First-principles data

As measured, ZnS0.4Se0.6 (alloy, F-43m) has a band gap of 2.83 eV (film, optical transmittance). Calculations on Zn5S2Se3 (I-4m2) (+0.5% biaxial strain in the (100) plane) with HSE06 hybrid DFT yield a calculated E_g of 2.50 eV.
In the lab, WS2 (layered van der Waals crystal, P63/mmc) shows a band gap of 1.4 eV (300 K, ionic liquid-gated ambipolar transistor transfer curves). Calculations on WS2 (P63/mmc) (+1.2% biaxial strain in the (0001) plane) with GW (G0W0@PBE) yield a calculated E_g of 1.40 eV.
When Mo2S3Se (alloy, P63/mmc) is measured, the optical gap is 1.79 eV (1 layer, photoluminescence). With HSE06@PBE, we obtain for Mo2S3Se (P-3m1) (+3% biaxial strain in the (0001) plane) a calculated E_g of 0.91 eV.
Calculations on GeSiO4 (P2) (-1.5% uniaxial strain along [001]) with HSE06@PBE yield a calculated E_g of 6.39 eV.
Calculations on Ge3Si (P2/m) with HSEsol yield a calculated E_g of 0.43 eV.
With DFT (PBEsol), we obtain for the cadmium chromium manganese oxide CdCrMnO4 (C2/c) a calculated E_g of 0.56 eV.
Calculations on the tungsten vanadium carbide WVC2 (Pmm2) with revTPSS yield a calculated E_g of 0.00 eV.
Calculations on the Na-Al-In-Pb compound Na8Al3InPb4 (P-6m2) with DFT (PBE) yield a calculated E_g of 0.00 eV.
In experiments on ZnTe (F-43m), the band gap is 2.26 eV (298 K). Calculations on ZnTe (P63/mmc) with PW91 yield a calculated E_g of 0.00 eV.
Calculations on the aluminum indium oxide AlIn3O6 (Pm) with DFT (PBEsol) yield a calculated E_g of 0.60 eV.
With GW (G0W0@PBE), we obtain for the barium lead zirconium oxide BaPbZr2O6 (Cmmm) a calculated E_g of 4.05 eV.
Calculations on In3GaPSb3 (Pmm2) (+3.6% uniaxial strain along [001]) with revPBE+D3(BJ) yield a calculated E_g of 0.00 eV.
In the lab, AgGaSe2 (I-42d) shows a band gap of 1.8 eV (chalcopyrite, 298 K, direct). With HSE06@PBE, we obtain for chalcopyrite AgGaSe2 a calculated E_g of 1.27 eV.
With BLYP, we obtain for the niobium osmium oxide NbOsO4 (Cmmm) (-1% uniaxial strain along [100]) a calculated E_g of 0.00 eV.
With PW91, we obtain for a 2D slab of magnesium mercury chloride MgHgCl4 a calculated E_g of 2.68 eV.
With WC, we obtain for YScSi2O7 (C2/m) a calculated E_g of 4.41 eV.
In the lab, BaTiO3 (Pm-3m) shows a band gap of 3.41 eV (thermal gap from high-temperature equilibrium conductivity (above 600 C), conductivity minimum vs PO2). Calculations on cubic perovskite BaTiO3 with GW (G0W0@PBE) yield a calculated E_g of 3.03 eV.
With DFT (PBEsol), we obtain for the lead strontium zirconium oxide PbSrZr2O6 (Amm2) a calculated E_g of 3.49 eV.
Calculations on SnGeSb4Se8 (Cm) with TPSS yield a calculated E_g of 0.23 eV.
With r2SCAN meta-GGA, we obtain for Si4GeSn3 (Cm) (+2% uniaxial strain along [100]) a calculated E_g of 0.00 eV.
Experimentally, Si0.5Ge0.5 (alloy, amorphous) has an optical gap of 1.43 eV (film, hydrogenated a-Si,Ge:H, about 50 at.% Ge, magnetron sputtered, Tauc plot). Calculations on zinc-blende SiGe (F-43m) (-0.75% biaxial strain in the (001) plane) with HSE06 hybrid DFT yield a calculated E_g of 1.06 eV.
As measured, InP (P63mc) has a band gap of 1.42 eV (nanostructure, 300 K, photoluminescence). With r²SCAN+D4, we obtain for wurtzite InP (+1% uniaxial strain along [0001]) a calculated E_g of 1.07 eV.
With PBE+D3(BJ), we obtain for Li6S2HI (C2) (-3% biaxial strain in the (001) plane) a calculated E_g of 3.08 eV.
Calculations on WCrS2Se2 (P3m1) with vdW-DF-cx yield a calculated E_g of 0.00 eV.